DFT results

We ran PBE on InHF2 in P4/mmm and found that its a-axis lattice constant is 4.270 Å, its unit-cell edge length c is 3.704 Å, its ρ_calc is 3.781 g cm⁻³ and its mean NN distance is 1.994 Å. When MgPtMnO₄ in Imma (FM) is calculated with PBEsol, the a-axis lattice constant is 5.715 Å, the cell parameter along the b axis is 6.022 Å, the unit-cell edge length c is 9.380 Å, the ρ_calc is 6.961 g cm⁻³ and the mean NN distance is 1.958 Å. When TiO1.25 (I4/m) at ambient pressure is measured, a = 6.594 Å (ordered tetragonal superstructure, long annealed at 700 and 400 C). We ran PBE on Ti₄O₅ in I4/m (at 3 gigapascals) and found that its a-axis lattice constant is 6.603 Å, its unit-cell edge length c is 4.156 Å, its ρ_calc is 4.976 g cm⁻³, its mean NN distance is 2.037 Å, its minimum first-shell coordination distance d_min of Ti is 2.005 Å and its longest center-to-vertex distance in the Ti coordination polyhedron is 2.139 Å. When AgMn₃NbO₆ in R3̄c is calculated with PBE+U, the a-axis lattice constant is 9.223 Å and the unit-cell edge length c is 11.53 Å. When ordered InGa₀.₅Al₀.₅O₃ in P6̄m2 is calculated with PBEsol, the a-axis lattice constant is 3.289 Å, the unit-cell edge length c is 11.96 Å, the ρ_calc is 6.258 g cm⁻³, the mean NN distance is 1.963 Å, the minimum first-shell coordination distance d_min of Al is 1.876 Å and the longest center-to-vertex distance in the Al coordination polyhedron is 1.899 Å. In experiments on BiFeO3 (phase not stated), the density is 8.38 g/cm³ (ceramic, X-ray density, nominal composition, minor impurity phases present, X-ray diffraction). When BiFeO₃ in R3m is calculated with r2SCAN, the a-axis lattice constant is 5.613 Å, the unit-cell edge length c is 7.077 Å, the ρ_calc is 8.071 g cm⁻³ and the mean NN distance is 1.975 Å. When InN (P63mc) is measured, a = 3.533, c = 5.693 Å (300 K) and the density is 6.916 g/cm³ (wurtzite, X-ray density). When wurtzite InN is calculated with PBE, the a-axis lattice constant is 3.583 Å, the unit-cell edge length c is 5.791 Å, the ρ_calc is 6.647 g cm⁻³ and the mean NN distance is 2.184 Å. Measurements on unstrained Bi (R-3m) find a = 4.55, c = 11.85 Å and a density of 9750 kg/m³ (at STP). We ran PBEsol on rhombohedral Bi in R-3m (-1.5% uniaxial strain along [1-100]) and found that its a-axis lattice constant is 4.477 Å, its unit-cell edge length c is 11.71 Å, its ρ_calc is 10.15 g cm⁻³, its mean NN distance is 3.065 Å, its minimum first-shell coordination distance d_min of Bi is 3.065 Å and its longest center-to-vertex distance in the Bi coordination polyhedron is 3.444 Å. When MgGeO3 (ilmenite, R-3) is measured, the density is 4.97 g/cm³. We ran rev-vdW-DF2 on MgGeO₃ in R3m and found that its a-axis lattice constant is 3.110 Å, its unit-cell edge length c is 22.73 Å, its ρ_calc is 3.791 g cm⁻³ and its mean NN distance is 1.924 Å. When Sn3S2Se in P-3m1 (+0.5% uniaxial strain along [11-20]) is calculated with PBEsol, the a-axis lattice constant is 4.114 Å, the unit-cell edge length c is 10.04 Å, the ρ_calc is 5.618 g cm⁻³, the mean NN distance is 2.892 Å, the minimum first-shell coordination distance d_min of S is 2.878 Å and the longest center-to-vertex distance in the S coordination polyhedron is 2.884 Å. We ran PBEsol on NbTaSi2 in Pmm2 (-3% uniaxial strain along [001]) and found that its a-axis lattice constant is 3.278 Å, its cell parameter along the b axis is 3.994 Å, its unit-cell edge length c is 4.712 Å, its ρ_calc is 8.886 g cm⁻³, its mean NN distance is 2.645 Å and its minimum first-shell coordination distance d_min of Ta is 2.644 Å. Experiment gives Si2N2O (Cmc21) a = 8.843, b = 5.473, c = 4.835 Å (on the paper's own axes). Experiment gives Si2N2O (sinoite, Cmc21) at ambient pressure a density of 2.84 g/cm³. We ran PBEsol on Si2N2O in Cmc21 (at 4 GPa) and found that its a-axis lattice constant is 8.840 Å, its cell parameter along the b axis is 5.442 Å, its unit-cell edge length c is 4.816 Å, its ρ_calc is 2.872 g cm⁻³, its mean NN distance is 1.664 Å and its minimum first-shell coordination distance d_min of O is 1.628 Å.